First-principles data

DFT (PBE) gives corundum-type indium oxide (+2.4% equibiaxial strain in (0001)) a lattice parameter a of 5.714 Å, a cell parameter along the c axis of 14.43 Å, a density of 6.779 g/cm^3, a mean nearest-neighbor separation of 2.184 Å, a shortest O nearest-neighbour distance of 2.184 Å and a longest O bond length in the first coordination shell of 2.310 Å. Experimentally, unstrained In2O3 (R-3c) has a = 5.483, c = 14.493 Å (powder XRD). Experimentally, unstrained In2O3 (rhombohedral, R-3c) has a density of 7.31 g/cm³ (calculated from the unit cell).
DFT (r2SCAN) gives VTa3Se10 (Amm2) (pressure: 0.5 GPa) a lattice parameter a of 8.632 Å, a b lattice parameter of 8.674 Å, a cell parameter along the c axis of 11.80 Å, a density of 5.200 g/cm^3, a mean nearest-neighbor separation of 2.359 Å and a shortest Se nearest-neighbour distance of 2.268 Å.
DFT (PBEsol) gives Ga (Cmce) a lattice parameter a of 4.548 Å, a cell parameter along the c axis of 4.476 Å, a density of 5.962 g/cm^3, a mean nearest-neighbor separation of 2.492 Å, a shortest Ga nearest-neighbour distance of 2.492 Å and a longest Ga bond length in the first coordination shell of 2.791 Å. When it is measured, a = 4.52 Å (A11, 293 K, on the paper's own axes) and the density is 5.907 g/cm³ (at STP).
DFT (r2SCAN) predicts that Sn3Cu12Sb (Pmm2) (-1.5% equibiaxial strain in (001)) has a lattice parameter a of 5.371 Å, a b lattice parameter of 8.391 Å, a cell parameter along the c axis of 4.982 Å, a density of 9.173 g/cm^3, a mean nearest-neighbor separation of 2.601 Å and a shortest Cu nearest-neighbour distance of 2.568 Å.
PBE+D3(BJ) predicts that Ga4TeSe2S (P3m1) (-4.5% equibiaxial strain in (0001)) has a lattice parameter a of 3.647 Å, a cell parameter along the c axis of 16.32 Å, a density of 5.268 g/cm^3, a mean nearest-neighbor separation of 2.443 Å, a shortest Te nearest-neighbour distance of 2.578 Å and a longest Te bond length in the first coordination shell of 2.578 Å.
PBE+D3(BJ) gives In5GaTe2Se4 (P3m1) (+0.5% uniaxial strain along [11-20]) a lattice parameter a of 4.095 Å, a cell parameter along the c axis of 24.98 Å, a density of 5.543 g/cm^3, a mean nearest-neighbor separation of 2.697 Å, a shortest Te nearest-neighbour distance of 2.813 Å and a longest Te bond length in the first coordination shell of 2.816 Å.
PBE+U predicts that Gd2VB2 (Pnma) has a lattice parameter a of 6.783 Å, a b lattice parameter of 5.283 Å and a cell parameter along the c axis of 10.66 Å.
DFT (PBE) predicts that rutile tin dioxide (+1.5% equibiaxial strain in (001)) has a lattice parameter a of 4.905 Å, a cell parameter along the c axis of 3.212 Å, a density of 6.478 g/cm^3, a mean nearest-neighbor separation of 2.091 Å, a shortest Sn nearest-neighbour distance of 2.091 Å and a longest Sn bond length in the first coordination shell of 2.129 Å. Experimentally, unstrained SnO2 (P42/mnm) has a = 4.74, c = 3.187 Å (powder, room-temperature XRD). Experimentally, unstrained SnO2 (cassiterite, P42/mnm) has a density of 6.95 g/cm³ (single crystal).
r2SCAN+D3(BJ) gives SnZrSe4 (P-3m1) (+2% equibiaxial strain in (0001)) a lattice parameter a of 3.881 Å, a cell parameter along the c axis of 12.24 Å, a density of 5.470 g/cm^3, a mean nearest-neighbor separation of 2.719 Å, a shortest Se nearest-neighbour distance of 2.710 Å and a longest Se bond length in the first coordination shell of 2.728 Å.
DFT (PBE) gives a 2D sheet of InTaPI a lattice parameter a of 3.528 Å, a mean nearest-neighbor separation of 2.627 Å and a thickness between the outermost atoms of 6.106 Å.
PBE+D3(BJ) gives VMoS2Se2 (P3m1) a lattice parameter a of 3.218 Å, a cell parameter along the c axis of 12.10 Å, a density of 5.644 g/cm^3 and a mean nearest-neighbor separation of 2.412 Å.
DFT (PBE) gives MnCuSe2 (R-3m) a lattice parameter a of 3.713 Å, a cell parameter along the c axis of 18.19 Å, a density of 6.341 g/cm^3 and a mean nearest-neighbor separation of 2.625 Å.
PBE+D3(BJ) gives ReNbS2Se2 (P-6m2) (pressure: 6 GPa) a lattice parameter a of 3.239 Å, a cell parameter along the c axis of 11.51 Å, a density of 7.962 g/cm^3 and a mean nearest-neighbor separation of 2.469 Å.
DFT (PBEsol) gives Ni2RuSi6 (P-3m1) (+0.8% equibiaxial strain in (0001)) a lattice parameter a of 3.883 Å, a cell parameter along the c axis of 9.468 Å, a density of 5.196 g/cm^3, a mean nearest-neighbor separation of 2.351 Å, a shortest Si nearest-neighbour distance of 2.315 Å and a longest Si bond length in the first coordination shell of 2.839 Å.
PBE+D3(BJ) gives MoTaSe4 (P-6m2) (+2.4% uniaxial strain parallel to [1-100]) a lattice parameter a of 3.408 Å, a cell parameter along the c axis of 12.62 Å, a density of 7.872 g/cm^3, a mean nearest-neighbor separation of 2.560 Å, a shortest Se nearest-neighbour distance of 2.541 Å and a longest Se bond length in the first coordination shell of 2.598 Å.
DFT (PBE) predicts that Pb2TaCGe2 (P3m1) (pressure: 0.5 GPa) has a lattice parameter a of 3.358 Å, a cell parameter along the c axis of 13.97 Å, a density of 9.159 g/cm^3, a mean nearest-neighbor separation of 2.507 Å, a shortest Pb nearest-neighbour distance of 2.315 Å and a longest Pb bond length in the first coordination shell of 3.358 Å.
DFT (r2SCAN) gives InAg2 (P63/mmc) (pressure: 10 GPa) a lattice parameter a of 4.643 Å, a density of 10.50 g/cm^3, a mean nearest-neighbor separation of 2.721 Å and an average distance from the Ag site to its first coordination shell of 2.947 Å.
DFT (PBEsol) predicts that hcp copper (+2.4% equibiaxial strain in (11-20)) has a lattice parameter a of 2.556 Å, a cell parameter along the c axis of 4.218 Å, a density of 9.053 g/cm^3, a mean nearest-neighbor separation of 2.469 Å, a shortest Cu nearest-neighbour distance of 2.469 Å and a longest Cu bond length in the first coordination shell of 2.570 Å. Experimentally, unstrained Cu (phase not stated) has a density of 8.96 g/cm³ (cubic).
DFT (r2SCAN) predicts that MoW3Nb4 (Pm) (-1.5% equibiaxial strain in (001)) has a lattice parameter a of 2.756 Å, a b lattice parameter of 8.955 Å, a cell parameter along the c axis of 5.442 Å, a density of 12.76 g/cm^3, a mean nearest-neighbor separation of 2.746 Å and a shortest W nearest-neighbour distance of 2.734 Å.
DFT (r2SCAN) predicts that WTiN (Cm) (-2.25% equibiaxial strain in (001)) has a lattice parameter a of 5.006 Å, a b lattice parameter of 8.688 Å, a cell parameter along the c axis of 4.877 Å, a density of 11.54 g/cm^3, a mean nearest-neighbor separation of 2.059 Å and a shortest Ti nearest-neighbour distance of 2.029 Å.
DFT (PBE) predicts that TiV2NbO8 (C2/m) (-1% biaxial strain in the (010) plane) has a lattice parameter a of 9.249 Å, a b lattice parameter of 5.958 Å, a cell parameter along the c axis of 4.626 Å, a density of 4.829 g/cm^3, a mean nearest-neighbor separation of 1.962 Å and a shortest V nearest-neighbour distance of 1.953 Å.
DFT (PBE) predicts that In3NPAs (Cm) has a lattice parameter a of 13.48 Å, a b lattice parameter of 4.040 Å, a cell parameter along the c axis of 5.681 Å, a density of 5.497 g/cm^3, a mean nearest-neighbor separation of 2.346 Å and a conventional unit cell angle β of 114.9 degrees.
PBE+U predicts that MnPdNaF6 (P42nm) has a lattice parameter a of 4.934 Å and a cell parameter along the c axis of 10.20 Å.
DFT (PBEsol) predicts that Al2In2S3Se (Pm) (+1.5% equibiaxial strain in (010)) has a lattice parameter a of 4.606 Å, a b lattice parameter of 3.777 Å, a cell parameter along the c axis of 10.44 Å, a density of 4.193 g/cm^3, a mean nearest-neighbor separation of 2.453 Å and a shortest Se nearest-neighbour distance of 2.652 Å.